[GGA-PBEsol] TlNaSe₂ (R-3m, rhombohedral): E_form = -0.5 eV/atom
[optB88-vdW] InCd₂LiTe₄ (I-42m, tetragonal): E_form = -0.6 eV/atom
[HSE06 hybrid DFT] RhMoTaTi (F-43m, cubic) (remark: doubtful: it includes the strain energy of another functional's geometry): E_form = -0.6 eV/atom
[GGA-PBEsol] VWC₂ (Pmm2, orthorhombic): E_form = -0.2 eV/atom
[GGA-PBEsol] RhRu₃Mo₂Si₂ (I4mm, tetragonal): E_form = -0.5 eV/atom
[rVV10] VCa₂I₆ (P-31m, trigonal): E_form = -1.6 eV/atom
[PET-OMat-S (machine-learned potential)] SnAg₃ (P6₃/mmc, hexagonal): E_form = 0.0 eV/atom; vs lab value: SnAg3 (Pmmn): formation enthalpy -18.76 kJ/mol (298.15 K, solid-state EMF at 327-427 K)
[GGA-PBEsol] BiTl₂YSe₄ (P2/m, monoclinic): E_form = -0.9 eV/atom
[rev-vdW-DF2] Ca2PdSi (Amm2): E_form = -0.6 eV/atom
[RPA@r2SCAN] CaSrNH (R3m, rhombohedral): E_form = -0.8 eV/atom
[SOGGA] SrIrPdGa2 (I-4m2): E_form = -0.6 eV/atom
[GGA-PBEsol] Ti₂Ta₄C₃ (P3m1, trigonal): E_form = -0.7 eV/atom